formula, space group, case, expt., theory, remark, result
Ga2SSe2, Cm, -, -, DFT (PBEsol), doubtful, static k value 11.2
Li2IBr, I-42d, -, -, DFT-LDA, -, theoretical bandgap 4.11 eV
RuO2, P42/mnm, "+3% biaxial strain in the (110) plane, other dimensions held", -, SevenNet-l3i5 (machine-learned potential), -, ΔE vs. the undeformed cell 38.10 meV/atom; average in-plane stress (tensile positive) 17.67 GPa
CaCrF6, R-3, -, -, DFT (PBEsol), -, lowest zone-centre optic mode frequency (negative when imaginary) 51.42 1/cm
Pb2BiNbO6, P4/mmm, -, -, HSE06 hybrid DFT, -, electronic density of states near the Fermi level (within about 0.2 eV) 0.133 states/eV per atom
WOCl4 (tungsten(VI) oxytetrachloride), I4, "biaxial ε∥ = +0.5%, (001) plane", -, HSEsol, -, theoretical bandgap 2.86 eV
YO2, Amm2, -, YO2 (P21/c): volume = 17.16 Å³/atom (diffraction), r2SCAN meta-GGA, -, volume per atom 12.7 Å³ per atom
Cs3Ag3Sb2, R-3m, -, -, DFT (PBEsol), -, volume per atom 35.6 Å³ per atom